compound, symmetry, case, functional, remark, result, lab value
K2MnGeF6, R-3, "Al substituting for Ge, 1 in 4", PBEsol+DMFT, -, largest lasting moment of a d shell in the paramagnet 4.910 μB; largest instantaneous moment of a d shell 4.919 μB, -
TiRh2Al, I4/mmm, -, mBEEF, doubtful: it includes the strain energy of another functional's geometry, formation energy -1.18 eV per atom, -
ecandrewsite (ZnTiO3), -, "Ir_Ti center, 1 out of 8", r2SCAN+D3(BJ)-ATM, -, net spin moment of the cell 1 μB; largest spin moment on one atom 0.538 μB, -
As3SbSe2Te4, Cm, -, HSE06+D3, doubtful: the cell's symmetry or starting geometry may have kept it from a lower structure, calculated band gap 0.47 eV, -
InGa3P2As2, R3m, "neutral As-on-P antisite (site 3 of 4), 48-atom cell, from the pure elements", r2SCAN, -, formation energy 0.04 eV, -
(10-10)-oriented Sc3NiGa3Ge2 surface, P-62m, 5.7 Å thick film, HSE06, -, density of states within about 0.2 eV of the Fermi level 0.272 states/eV per atom, -
Na2MgSnSe4, I-4, -, HSE06, doubtful: it includes the strain energy of another functional's geometry, formation energy -1.01 eV per atom, -
Ta2TiSi2C5, P3m1, "Ge_C center (next to 4 Si), 1 out of 15", optB88-vdW, doubtful: it includes the strain energy of another functional's geometry, substitution energy 1.28 eV, -
TaFePt14, P4/mmm, "V_Pt (q = 0) center (site 3 of 5), 32-atom host supercell", HSE06, -, largest spin moment on one atom 3.836 μB, -
(10-10)-oriented La3MnGa3Ge2 surface, P-62m, 18.7 Å thick film, HSE06, not the ground state, density of states within about 0.2 eV of the Fermi level 0.370 states/eV per atom; spin polarisation near the Fermi level -6.40 %; largest spin moment on one atom 4.112 μB, -
CoSb2O6, P-31m, -, PBEsol+SOC, not the ground state, "largest spin moment on one atom 2.623 μB; largest orbital moment on one atom, in size 0.168 μB", "CoSb2O6 (P42/mnm): ordered moment = 3.3 μB (powder, for Co, neutron diffraction)"
(11-20)-oriented Co2Cu3Al2 surface, R3m, 6.5 Å thick film, r2SCAN, -, surface energy 1.49 J/m², -
CaMg5La2, C2/m, "neutral La vacancy, 32-atom cell, from the pure elements", r2SCAN+rVV10, doubtful: it includes the strain energy of another functional's geometry, formation energy 2.01 eV, -
(1 0 0)-oriented Cs2ZnSnTe4 surface, I-42m, 4.5 Å thick film, r2SCAN+SOC, doubtful: it includes the strain energy of another functional's geometry, surface energy 0.20 J/m², -
(0 1 0)-oriented PbHfO3 surface, P2_1/m, 5.1 Å thick film, PET-MAD-S 1.6 (machine-learned potential), -, surface energy 1.02 J/m², -
(1 0 1)-oriented BaSr2Fe2O6 surface, I4/mmm, 7.6 Å thick film, PBEsol, not the ground state, work function 3.42 eV, -
PdZn5, Amm2, -, r2SCAN+rVV10, -, volume 13.7 Å³ per atom, -
Pt6Ni5P, Immm, "Pd_Ni center (site 3 of 3), 20% Pd-doped", TM, -, density of states within about 0.4 eV of the Fermi level 1.054 states/eV per atom; spin polarisation near the Fermi level -43.94 %; net spin moment of the cell 4.238 μB; largest spin moment on one atom 0.865 μB, -
MgZn3W4O16, P2, -, r2SCAN, -, lattice constant a 6.756 Å; lattice constant b 5.714 Å; lattice constant c 6.816 Å, -
LiNbO2, P63/mmc, "Cd substituting for Nb, 1 in 8", MACE-MPA-0 (machine-learned potential), -, substitution energy 3.86 eV, -
ordered CdS0.75Te0.25, Cm, -, PBEsol, -, volume 27.0 Å³ per atom, -
CdSnPAs, P1, -, CAM-B3LYP, -, calculated widest gap near the Fermi level 2.932 eV; calculated gap between filled and empty levels 2.932 eV, -
(0 0 1)-oriented CsF2 surface, I4/mmm, 14.2 Å thick film, HSE06, -, calculated smallest direct gap 0.845 eV, -
(0 1 0)-oriented PdCu4 surface, C2/m, 3.7 Å thick film, r2SCAN, -, mean distance to the nearest neighbour 2.478 Å; distance between the film's outermost nuclei 1.933 Å; shortest distance between two atoms 2.460 Å, -